Simulation summary

Formula & Symmetry & Case & Functional & Remark & Phonon-limited basal-plane resistivity at room temperature [micro-ohm cm] & Phonon-limited resistivity along the c axis at room temperature [micro-ohm cm] & Electron-phonon coupling parameter & Mean free path of electrons at room temperature [nm] & observed \\
\hline
WMoSi$_{2}$ (tungsten molybdenum silicide) & P$\bar{6}$m2, No. 187 & - & r2SCAN meta-GGA & - & 18.78 & 12.88 & 0.229 & 11.83 & - \\
Ti$_{4}$CSb$_{2}$P & P$\bar{3}$m1, No. 164 & - & r2SCAN meta-GGA & doubtful & 85.97 & 52.49 & 0.664 & 2.795 & - \\
intermetallic CaCuAl & P4/nmm, No. 129 & - & r2SCAN meta-GGA & - & 8.595 & 43.54 & 0.335 & 10.66 & - \\
L11 PdPt & R-3m & - & DFT (PBEsol) & - & 8.173 & 8.850 & 0.391 & 6.921 & - \\
BaLiCuSi (barium lithium copper silicide) & R3m, No. 160 & - & r2SCAN meta-GGA & - & 29.27 & 91.65 & 0.341 & 7.664 & - \\
intermetallic SrMgCuGa & R3m, No. 160 & - & r2SCAN meta-GGA & - & 18.28 & 61.67 & 0.476 & 6.800 & - \\
intermetallic PdRh$_{2}$ & P$\bar{3}$m1, No. 164 & - & DFT (PBEsol) & - & 7.642 & 8.872 & 0.389 & 5.956 & - \\
Ga$_{3}$NPAs & P3m1, No. 156 & at 15 GPa & DFT (PBEsol) & doubtful & 58.33 & 112.5 & 0.215 & 13.41 & - \\
In2NAs & P-4m2 & -2.4% biaxial strain in the (001) plane & DFT (PBEsol) & doubtful & 132.9 & 209.9 & 0.555 & 5.930 & - \\
intermetallic TiAuZn & P$\bar{3}$m1, No. 164 & on the lattice of TiRhZn & DFT (PBEsol) & - & 36.73 & 12.06 & 0.341 & 6.682 & - \\
Au & Fm$\bar{3}$m, No. 225 & -1.5% biaxial strain in the (111) plane & r2SCAN meta-GGA & doubtful: the k-mesh, or the interpolation on it, may be too coarse & 2.592 & 3.007 & 0.203 & 32.36 & unstrained Au (Fm-3m): resistivity 2.21 μΩ cm (at 293 K), resistivity 2.2 μΩ cm (bulk value), electron–phonon coupling constant 0.13 (femtosecond pump-probe reflectivity) \\
intermetallic SrPdZnGa & R3m, No. 160 & - & r2SCAN meta-GGA & - & 19.07 & 123.1 & 0.569 & 8.528 & - \\
NbVN (niobium vanadium nitride) & P4/nmm, No. 129 & - & r2SCAN meta-GGA & - & 14.22 & 51.19 & 0.569 & 6.042 & - \\
intermetallic CoCuAl$_{4}$ & R$\bar{3}$m, No. 166 & on the lattice of PtCuAl4 & r2SCAN meta-GGA & - & 10.69 & 16.67 & 0.401 & 9.070 & - \\
Co$_{2}$NiSiGe & P$\bar{6}$m2, No. 187 & at 12 GPa & DFT (PBEsol) & - & 10.74 & 19.53 & 0.195 & 8.922 & - \\
ZrVCSi & P-3m1 & on the lattice of TiVCSi & r2SCAN meta-GGA & - & 19.45 & 30.81 & 0.330 & 7.663 & - \\
TiTaAlC & P-6m2 & - & DFT (PBEsol) & - & 16.92 & 32.24 & 0.195 & 10.56 & - \\
delta-SnAu & P6$_{3}$/mmc, No. 194 & - & DFT (PBEsol) & - & 9.797 & 13.67 & 0.485 & 10.58 & resistivity 10 μΩ cm (nickel arsenide structure, 298 K, approximate) \\
intermetallic Zr$_{3}$Au$_{2}$In & P4/mmm, No. 123 & - & r2SCAN meta-GGA & - & 33.17 & 39.43 & 0.723 & 3.594 & - \\
intermetallic Zr$_{2}$TaIr & P4$_{2}$/mmc, No. 131 & on the lattice of Ti2TaIr & r2SCAN meta-GGA & - & 32.56 & 36.52 & 0.613 & 3.356 & - \\
MgSc4Zr & P4/mmm & - & r2SCAN meta-GGA & - & 64.96 & 147.5 & 0.638 & 2.153 & - \\
intermetallic TiPtZn & P4mm, No. 99 & - & r2SCAN meta-GGA & - & 35.47 & 52.03 & 0.604 & 3.609 & - \\
TiAs (titanium arsenide) & P6$_{3}$/mmc, No. 194 & at 5 GPa & r2SCAN meta-GGA & - & 29.18 & 38.89 & 0.176 & 7.710 & - \\
Ta2NbW3C3 & P3m1 & - & r2SCAN meta-GGA & - & 13.72 & 12.94 & 0.372 & 8.935 & - \\